crystal & space group & case & functional & remark & result & experimental value \\
\hline
HgRhF$_6$ & No. 148 & neutral interstitial mercury (Hg$_{\mathrm{i}}$), cell size N$_{atoms}$ = 32 & AK13 & - & net spin moment of the cell 1.999 μB; largest spin moment on one atom 0.438 μB & - \\
V$_4$HfTiO$_{10}$ & No. 38 & sulfur-for-oxygen substitution (S$_{\mathrm{O}}$) (next to 1 Hf and 2 V), site fraction 1/30 & r²SCAN+D3(BJ)-ATM & - & net spin moment of the cell 24 μB; largest spin moment on one atom 1.628 μB & - \\
CuGaBr4 & I-4 & Te substituting for Br, 1 in 20 & r²SCAN & - & net spin moment of the cell 1 μB & - \\
rhombohedral Ba$_2$BiTaO$_6$ & - & chromium-for-tantalum substitution (Cr$_{\mathrm{Ta}}$), site fraction 1/4 & GGA-PBEsol & - & net spin moment of the cell 1 μB; largest spin moment on one atom 0.923 μB & - \\
Ag3TaSe2Te2 & Cmm2 & Br substituting for Te, 1 in 8 & r²SCAN & - & net spin moment of the cell 1 μB; largest spin moment on one atom 0.483 μB & - \\
RbAcIn2Br6 & R3 & Mg substituting for In (site 1 of 2), 1 in 6 & GGA-PBEsol & - & net spin moment of the cell 1 μB; largest spin moment on one atom 0.157 μB & - \\
LiHAlPO5 & P-1 & Pb substituting for Al (site 1 of 2), 1 in 4 & GGA-PBEsol & - & net spin moment of the cell 0.997 μB; largest spin moment on one atom 0.213 μB & - \\
hexagonal HgO & - & cobalt-for-mercury substitution (Co$_{\mathrm{Hg}}$), site fraction 1/12 & rVV10 & doubtful: the moment doesn't fit the electron count, so bands are partly filled on this k-mesh & net spin moment of the cell 3.261 μB; largest spin moment on one atom 2.449 μB & - \\
Rb2ScAgF6 & Fm-3m & neutral Rb vacancy, 30-atom cell & vdW-DF2 & - & net spin moment of the cell 1 μB; largest spin moment on one atom 0.265 μB & - \\
V5S8 & C2/m & Rh substituting for S (site 1 of 3), 1 in 16 & r²SCAN & doubtful & net spin moment of the cell 15 μB; largest spin moment on one atom 1.947 μB & - \\
LiInW$_2$O$_8$ & No. 15 & chlorine-for-oxygen substitution (Cl$_{\mathrm{O}}$) (site 4 of 4), site fraction 1/32 & r²SCAN & - & net spin moment of the cell 1 μB; largest spin moment on one atom 0.359 μB & - \\
Ruddlesden-Popper Sr$_2$TiO$_4$ & - & bromine-for-oxygen substitution (Br$_{\mathrm{O}}$) (next to 1 Ti), site fraction 1/20 & r²SCAN & doubtful & net spin moment of the cell 0.111 μB; largest spin moment on one atom 0.018 μB & - \\
Sr$_3$CoPtO$_6$ & No. 167 & aluminum-for-cobalt substitution (Al$_{\mathrm{Co}}$), site fraction 1/4 & r²SCAN+rVV10 & - & net spin moment of the cell 8 μB; largest spin moment on one atom 2.430 μB & - \\
KGdS2 & R-3m & N substituting for S, 7.14% N & r²SCAN & - & net spin moment of the cell 48 μB; largest spin moment on one atom 7.002 μB & - \\
PbB2O3F2 & P31m & neutral Cu interstitial, 24-atom cell & r²SCAN+rVV10 & - & net spin moment of the cell 1 μB; largest spin moment on one atom 0.296 μB & - \\
MgCdZn$_2$O$_4$ & No. 82 & arsenic-for-oxygen substitution (As$_{\mathrm{O}}$), site fraction 1/16 & GGA-PBEsol & doubtful & net spin moment of the cell 0.324 μB; largest spin moment on one atom 0.102 μB & - \\
B20 RuGe & - & manganese-for-ruthenium substitution (Mn$_{\mathrm{Ru}}$), site fraction 1/16 & SCAN+rVV10 & doubtful: the moment doesn't fit the electron count, so bands are partly filled on this k-mesh & net spin moment of the cell 4.671 μB; largest spin moment on one atom 3.760 μB & - \\
CuAlTe2 & I-42d & Pt substituting for Al, 1 in 10 & r²SCAN & doubtful & net spin moment of the cell 0.000 μB; largest spin moment on one atom 0.000 μB & - \\
DyAl$_3$B$_4$O$_{12}$ & No. 155 & neutral oxygen vacancy (V$_{\mathrm{O}}$) (site 1 of 3), cell size N$_{atoms}$ = 40 & r²SCAN & - & net spin moment of the cell 10 μB; largest spin moment on one atom 4.809 μB & - \\
hexagonal FeGe & No. 191 & - & r²SCAN & - & net spin moment of the cell 40.15 μB; largest spin moment on one atom 2.401 μB & ordered moment = 1.5 μB (B35-type hexagonal kagome (CoSn type), single crystal, for Fe, neutron scattering) \\
Sr$_2$PbSnO$_6$ & No. 14 & neutral tin vacancy (V$_{\mathrm{Sn}}$), cell size N$_{atoms}$ = 40 & GGA-PBEsol & - & net spin moment of the cell 4 μB; largest spin moment on one atom 0.469 μB & - \\
YMnCo4 & F-43m & Re substituting for Mn, 1 in 4 & MS0 & doubtful & net spin moment of the cell 34.11 μB & - \\
hexagonal CrSi$_2$ & - & zinc-for-silicon substitution (Zn$_{\mathrm{Si}}$), site fraction 1/18 & LDA (VWN) & - & net spin moment of the cell 0.000 μB; largest spin moment on one atom 0.000 μB & - \\
Co$_3$Al$_3$Si & No. 166 & arsenic-for-silicon substitution (As$_{\mathrm{Si}}$), site fraction 1/4 & DFT-LDA & doubtful & net spin moment of the cell 0.008 μB & - \\